Q: What does DD-RSH-CAM give for MoSSe in P3m1, no. 156?
A: The theoretical width of the largest electronic gap close to EF is 1.052 eV and the theoretical HOMO-LUMO energy gap ΔEHL is 1.052 eV.
As measured, MoSSe (Janus 1H monolayer, P3m1) has an optical gap of 1.75 eV (monolayer, 77 K, photoluminescence).

Task: estimate the HSE06 result for NaScGe₂O₆ in C2/c, no. 15.
Answer: lattice parameter along the a axis 10.26 Å, length of lattice vector b 9.173 Å, lattice parameter c 5.617 Å, mass density 4.089 g/cm^3, average nearest-neighbor distance 1.834 Å and β (conventional cell) 108.1 deg
Measurements on it find a = 10.168, b = 9.158, c = 5.567 Å (single crystal, single-crystal X-ray diffraction, on the paper's own axes).